First-principles data

[r²SCAN] Os2SmB2 (space group Fddd): average volume per atom = 14.8 Å³ per atom
[r2SCAN+U] Cu2MgMn4(PO4)6 (space group P1): average volume per atom = 11.9 Å³ per atom
[r²SCAN] In7AuSr2 (space group P-4m2): average volume per atom = 27.8 Å³ per atom
[r²SCAN] Mn10LaSi2 (space group C2): average volume per atom = 15.1 Å³ per atom
[r²SCAN] CuYCaS3 (space group P21/m): average volume per atom = 21.3 Å³ per atom
[r²SCAN] TaNd3O7 (space group Cmcm): average volume per atom = 14.6 Å³ per atom; vs lab value: TaNd3O7 (C2221): volume = 14.38 Å³/atom (298 K, diffraction)
[r2SCAN+rVV10] Zn3PBr2Cl (space group Pm): average volume per atom = 25.1 Å³ per atom
[r2SCAN+rVV10] C7H9CuIN (space group C2/c): average volume per atom = 10.8 Å³ per atom
[r²SCAN] Nb2SrKO6F (space group Immm): average volume per atom = 15.1 Å³ per atom; vs lab value: volume = 15.00 Å³/atom (298 K, diffraction)
[r2SCAN+U] MnCu3Li4O8 (space group R-3m): average volume per atom = 8.6 Å³ per atom
[r2SCAN+rVV10] C13H9ClN2O2 (space group P21): average volume per atom = 9.8 Å³ per atom
[r2SCAN+rVV10] YO2H2I (space group P21/m): average volume per atom = 14.2 Å³ per atom
[r²SCAN] Al3ZnCa (space group I4mm): average volume per atom = 19.7 Å³ per atom
[r²SCAN] Hf3Ac2K2O10 (space group I4/mmm): average volume per atom = 15.3 Å³ per atom
[r²SCAN] PdRh4Zr5 (space group P4/mmm): average volume per atom = 17.9 Å³ per atom
[r²SCAN] PdNbZrHf (space group P4mm): average volume per atom = 19.1 Å³ per atom
[r²SCAN] AlZnPt2Sr2 (space group Ibam): average volume per atom = 23.1 Å³ per atom
[r²SCAN] Sr2CaPd8Pt (space group R-3m): average volume per atom = 19.0 Å³ per atom
[r²SCAN] Zr2CoSrN4 (space group Cmcm): average volume per atom = 13.0 Å³ per atom
[r2SCAN+rVV10] AuY5Sb2 (space group Pnma): average volume per atom = 27.4 Å³ per atom
[r²SCAN] Zn2Pt (space group Cmcm): average volume per atom = 14.1 Å³ per atom
[r2SCAN+rVV10] AuCs3HCl (space group P21/m): average volume per atom = 39.5 Å³ per atom
[r²SCAN] AgPuF6 (space group P-31c): average volume per atom = 18.1 Å³ per atom
[r²SCAN] In16Co3La4 (space group P4/mmm): average volume per atom = 23.9 Å³ per atom